HISS predicts that Ca4Ru4BC3 (space group I4mm) has a calculated band gap of 0.00 eV.
rVV10 predicts that a sheet of Ta2NbMo2S10 (space group Cm) (1 layer) has a calculated band gap of 0.00 eV.
HSE06 hybrid DFT gives a (100) slab of Ca2Ni2Zn (space group Immm) (6.1 Å film) a calculated band gap of 0.00 eV.
vdW-DF predicts that AuAg8 (space group I4/mmm) has a calculated band gap of 0.00 eV.
PBEsol+DMFT predicts that the (110) surface of Zr2Ni2GeSb (space group I-42d) (8.4 Å film) has a calculated band gap of 0.00 eV.
HSE06 hybrid DFT predicts that ZrRuSi (space group P21/m) has a calculated band gap of 0.00 eV. Experimentally, ZrRuSi (Fe2P type, P-62m) has a band gap of 0 eV (a metal, no gap).
DFT-LDA gives a (001) slab of Y2AgSe (space group Cmcm) (6.2 Å film) a calculated band gap of 0.00 eV.
HSE06 hybrid DFT gives a (100) film of LaIrAl3 (about 9 Å thick, with Ga for the outermost Al) a calculated band gap of 0.00 eV.
r2SCAN meta-GGA gives Hf5S5Se3Te2 (space group Cm) a calculated band gap of 0.29 eV.
HISS gives a (11-20) slab of In3GaTe4 (space group R-3m) (4.3 Å film) a calculated band gap of 1.20 eV.
HSE06 hybrid DFT predicts that Pb3SSe2 (space group P2_1/m) has a calculated band gap of 0.83 eV.
DFT (PBEsol) predicts that Cd3HgO4 (space group Pmn2_1) has a calculated band gap of 0.00 eV.
DFT (PBEsol) predicts that KNa3Cu4S4 (space group C2/m) has a calculated band gap of 0.28 eV.
HSE06 hybrid DFT predicts that the (11-20) surface of delafossite ScCuO2 (space group R-3m) (8.0 Å film) has a calculated band gap of 3.49 eV. Experiment gives bulk ScCuO2 (3-layer polytype, R-3m) an optical gap of 3.88 eV (powder, UV-vis absorption spectra).
HSE12s predicts that Cs3RbCd2Pb2 (space group Pm) has a calculated band gap of 0.49 eV.
PBEsol+DMFT gives a (100) slab of Ti3Ru4Al (space group I4/mmm) (6.4 Å film) a calculated band gap of 0.00 eV.